r2SCAN predicts that cubic Ca$_{3}$CoO$_{4}$ [No. 217] has a volume of 12.6 Å³ per atom. r²SCAN+rVV10 gives orthorhombic TaNi$_{5}$PoSe [No. 65] a volume of 16.1 Å³ per atom. r2SCAN gives orthorhombic La$_{2}$MgTeSe$_{3}$ [No. 62] a volume of 33.3 Å³ per atom. HSE06 gives tetragonal AgCuZnSiS$_{4}$ [No. 82] a volume of 19.6 Å³ per atom. r2SCAN predicts that tetragonal Pd$_{4}$BeI [No. 139] has a volume of 17.3 Å³ per atom. r2SCAN gives CrB-type ThRh a volume of 23.2 Å³ per atom. r2SCAN predicts that triclinic Gd$_{4}$Y$_{12}$O$_{23}$ [No. 1] has a volume of 15.6 Å³ per atom. r²SCAN+U predicts that norbergite-type Fe$_{3}$BO$_{6}$ has a volume of 9.6 Å³ per atom. In the lab, it shows a volume of 9.57 Å³/atom (diffraction). r²SCAN+rVV10 predicts that monoclinic Na$_{2}$TiS$_{3}$ [No. 12] has a volume of 19.2 Å³ per atom. r2SCAN gives trigonal BaSrMg$_{4}$N$_{4}$ [No. 164] a volume of 15.0 Å³ per atom. PBEsol gives ZnHfTe [P4/nmm] a volume of 20.7 Å³ per atom. r²SCAN+rVV10 gives tetragonal Ba$_{2}$TeCl$_{2}$ [No. 139] a volume of 34.1 Å³ per atom.